crystal & space group & system & theory & remark & result & observed \\
\hline
NbOF2 & P4/mmm & - & GGA-PBE & - & average volume per atom 16.5 A^3/atom & - \\
HfGe2SiO8 & Pmmm & - & PBE0@PBE & - & calculated bandgap energy 4.00 eV & - \\
InGaAlAs3 & P3m1 & - & GGA-PBE & - & B0 57 GPa & - \\
PbSnO3 & Amm2 & - & MACE-MPA-0 (machine-learned potential) & - & average volume per atom 14.3 A^3/atom & PbSnO3 (Fd-3m): volume 15.39 Å³/atom (diffraction) \\
bct Sn & I4/mmm & I4/mmm before relaxation & WC & doubtful: it includes the strain energy of another functional's geometry & relative energy ΔE (β-Sn structure = 0) 23.02 meV/atom & - \\
LiBrF & I4/mmm & - & optB88-vdW & - & calculated bandgap energy 0.22 eV & - \\
Fe3Sn & P63/mmc & magnetic moments reversed on every other (0001) plane & r²SCAN & doubtful: it includes the strain energy of another functional's geometry & E − EFM (reference started ferromagnetic) 267.8 meV per Fe atom & - \\
Ag12Sn3Sb & Pmm2 & - & r²SCAN & - & density of electronic states g(E) within roughly 0.4 eV on either side of the Fermi level 0.250 states/eV per atom & - \\
CsRb2Mn2F9 & P63/mmc & - & PBE+U & - & average volume per atom 18.5 A^3/atom & - \\
RbCuAlN2 & P-4m2 & - & GGA-PBE & - & density of electronic states g(E) within roughly 0.2 eV on either side of the Fermi level 0.495 states/eV per atom; spin polarization ratio near the Fermi energy 28.04 %; maximum atom-resolved spin moment 0.289 Bohr magnetons & - \\
NbMo & Pm-3m & - & GGA-PBEsol & - & average volume per atom 16.3 A^3/atom & - \\
Fe2CoCu & P2/m & +1.2% biaxial strain in the (001) plane & CHGNet 0.3.0 (machine-learned potential) & - & strain energy 2.478 meV/atom; direction-averaged in-plane stress σip (positive for tension) 2.682 GPa & - \\
tetragonal Mo2N & - & uniaxial [001] strain of +2% & DFT-LDA & - & mean transverse strain ε_trans -0.512 % & - \\
Ge7C & P3m1 & - & GFN1-xTB (tight binding) & without LO-TO splitting & highest optical phonon frequency at Γ 511 cm-1 & - \\
YGa2AlN4 & Pm & - & GGA-PBEsol & - & mh* (harmonic average over directions) 1.742 mₑ & - \\
MgCuSn & F-43m & - & PET-OMAD-S (machine-learned potential) & - & B0 67 GPa & - \\